Simulation summary

formula & space group & system & observed & theory & atomic volume [A^3/atom] \\
\hline
magnesium copper tin antimonide Mg2Cu2SnSb & #115 & m/n superlattice, m = 1, n = 1 & - & r2SCAN meta-GGA & 20 \\
rock-salt calcium telluride & #225 & - & volume 31.93 Å³/atom (diffraction) & PBE+rVV10L & 32 \\
Al2B2N2AsP & #187 & m/n superlattice, m = 2, n = 2 & - & PET-OMat-S+D3(BJ) (machine-learned potential) & 14 \\
sodium silver oxide NaAgO & #129 & m/n superlattice, m = 1, n = 1 & NaAgO (I-4m2): volume 17.37 Å³/atom (diffraction) & MACE-MPA-0 (machine-learned potential) & 15 \\
B2 cesium bromide & - & - & - & PET-OMat-S (machine-learned potential) & 42 \\
Co2Ni2CuPd intermetallic & #156 & m/n superlattice, m = 2, n = 2 & - & DFT (PBE) & 12 \\
TaV intermetallic & #67 & m/n superlattice, m = 2, n = 2 & - & DFT (PBE) & 16 \\
CoRhNi2Cu2 intermetallic & #156 & m/n superlattice, m = 1, n = 1 & - & PET-OMat-S (machine-learned potential) & 12 \\